Formula; Space group; System; Theory; Remark; Result; experiment
Ca2Cd2As2S; R-3m; -; r²SCAN+rVV10; -; heat of formation -1.21 eV/atom; -
Li2FeAlO4; C2221; -; r²SCAN+U; -; magnetic moment 0.00 μB/atom; -
Ba3AgTeO6F (101) surface; P2_1/m; -; DFT (r2SCAN); -; surface formation energy 0.61 J/m²; -
IrCu2Zn; P4/nmm; -; DFT (r2SCAN); -; volume 12.7 Å^3/atom; -
W3IrB3; Cmcm; -; DFT (r2SCAN); -; magnetic moment 0.00 μB/atom; -
Pt6TlGa5; P-62m; -; DFT (r2SCAN); -; volume 17.6 Å^3/atom; -
InBrCl2; Fddd; (111) surface; DD-RSH-CAM, as a correction to r²SCAN+rVV10; -; "DD-RSH-CAM ionization potential 9.67 eV; DD-RSH-CAM electron affinity 4.00 eV"; -
ordered Mg0.75Cd0.25Te (110) surface; P-43m; against: water; band alignment (HSE06, as a correction to r²SCAN+rVV10); -; "HER driving force of conduction-band electrons at pH 7 from HSE06 0.69 eV; HSE06 driving force for water oxidation at pH 7 0.98 eV; lower of the HER and OER driving forces at pH 7 for the most stable facet (HSE06) 0.69 eV"; -
Fe3Al2Si3; P-1; -; hybrid DFT (HSE06); -; calculated E_g (direct) 1.16 eV; band gap 0.18 eV (polycrystal, Arrhenius plot of resistivity)
LiTlBa2Mg4W2O8(PO4)4; R3; -; r²SCAN+rVV10; -; volume 12.5 Å^3/atom; -
Y3Ni8Ge8; I4/mmm; -; DFT (r2SCAN); -; heat of formation -0.56 eV/atom; -
RuIrTe4; P2_1/c; -; DFT (r2SCAN); -; heat of formation -0.32 eV/atom; -
Sn9Sb6OSe2; P31m; -; DFT (r2SCAN); -; "shear elastic modulus 14 GPa; Young's modulus of elasticity 36 GPa"; -
Ti2Sn2N; P6_3/mmc; -; DFT (r2SCAN); -; heat of formation -0.84 eV/atom; -
CoRhGe2; Pmn2_1; -; DFT-LDA; -; "shear elastic modulus 67 GPa; Young's modulus of elasticity 178 GPa"; -
InSbO2F4; P2_1/c; -; r²SCAN+rVV10; -; volume 12.8 Å^3/atom; -
CuZn2Al3O8 (01-15) surface; R-3m; -; DFT (r2SCAN); may be polar; surface formation energy 1.72 J/m²; -
La2Al3Si3; P3m1; -; DFT (r2SCAN); -; volume 22.3 Å^3/atom; -
K3W2O7; I4/mmm; -; DFT (r2SCAN); -; "D_calc 6.06 g/cc; energy relative to the most stable decomposition products 32 meV per atom; cohesive energy per atom 5.52 eV/atom; DOS at E_F 0.30 per eV per atom"; -
CrAl2C2; I-42d; no spin; DFT (r2SCAN); -; heat of formation 0.15 eV/atom; -
Sc3Ti4WRu4Os4 (331) surface; Fm-3m; -; DFT (r2SCAN); -; surface formation energy 2.89 J/m²; -
CoOs2Au3Al4; P4/nmm; -; DFT (r2SCAN); -; magnetic moment 0.00 μB/atom; -
AlZr6N8; Fm-3m; -; DFT (r2SCAN); -; "D_calc 6.24 g/cc; energy relative to the most stable decomposition products 61 meV per atom; cohesive energy per atom 6.85 eV/atom; DOS at E_F 0.13 per eV per atom"; -
TlLu7Ge4O20; P1; -; DFT (r2SCAN); -; "D_calc 7.66 g/cc; energy relative to the most stable decomposition products 30 meV per atom; cohesive energy per atom 6.16 eV/atom"; -